Task: estimate the DFT (PBE) result for SiIn (Fm-3m).
Answer: V/N 22.4 Å3/atom

Q: What does DFT (PBEsol) give for nitratine (nitrate of soda) (at 6 GPa)?
A: The V/N is 10.7 Å3/atom.
Experiment gives NaNO3 (R-3c) at ambient pressure a volume of 12.48 Å³/atom (293 K, diffraction).

Q: What does DFT (PBE) give for TiTaRuCu (F-43m) (-2.4% biaxial strain in the (001) plane)?
A: The V/N is 15.2 Å3/atom.

Q: What does DFT (PBE) give for the strontium hafnium tin oxide Sr2HfSnO6 (C2/m) (+1% (001) biaxial strain)?
A: The V/N is 14.0 Å3/atom.

Q: What does rev-vdW-DF2 give for the tantalum tin sulfide TaSnS4 (P2/m)?
A: The V/N is 22.2 Å3/atom.

Q: What does DFT (PBEsol) give for rock-salt gallium mononitride (Fm-3m)?
A: The V/N is 9.4 Å3/atom.
Experiment gives GaN (P63mc) a volume of 11.52 Å³/atom (diffraction).

Q: What does PET-OMat-S+D3(BJ) (machine-learned potential) give for ScAlO3 (scandium orthoaluminate) (Cm) (+0.75% (100) biaxial strain)?
A: The V/N is 11.3 Å3/atom.
In the lab, unstrained ScAlO3 (Pnma) shows a volume of 9.30 Å³/atom (diffraction).

Q: What does DFT (PBEsol) give for intermetallic Mo9PtNiCu (P4mm)?
A: The V/N is 14.5 Å3/atom.

Q: What does DFT (PBE) give for In7P3Sb4 (Imm2) (-0.5% uniaxial strain along [100])?
A: The V/N is 31.9 Å3/atom.

Task: estimate the DFT (PBE) result for the scandium aluminum nitride ScAlN2 (R-3m).
Answer: V/N 10.0 Å3/atom

Q: What does revPBE give for NaSnN (P63mc) (-2% uniaxial strain along [0001])?
A: The V/N is 18.1 Å3/atom.
Experimentally, unstrained NaSnN (P63mc) has a volume of 17.44 Å³/atom (220 K, diffraction).

Task: estimate the MEAM (force field) result for intermetallic CoFe (Cmmm) (ε_[001] = +1%, uniaxial).
Answer: V/N 11.4 Å3/atom
Experimentally, unstrained CoFe (Pm-3m) has a volume of 11.66 Å³/atom (diffraction).

Q: What does PET-MAD-S 1.6+D3(BJ) (machine-learned potential) give for LiSbF2Br2 (Pmn21)?
A: The V/N is 20.7 Å3/atom.

Q: What does PET-OMAD-S (machine-learned potential) give for hcp elemental cadmium?
A: The V/N is 21.0 Å3/atom.
In the lab, it shows a volume of 21.59 Å³/atom (diffraction).

Task: estimate the DFT (PBEsol) result for BeCdNCl (P3m1) (at 10 GPa).
Answer: V/N 14.9 Å3/atom

Q: What does vdW-DF-cx give for intermetallic NbNi3 (Pmmn) (+2.4% (010) biaxial strain)?
A: The V/N is 12.4 Å3/atom.
When unstrained NbNi3 (Pmmn) is measured, the volume is 12.44 Å³/atom (diffraction).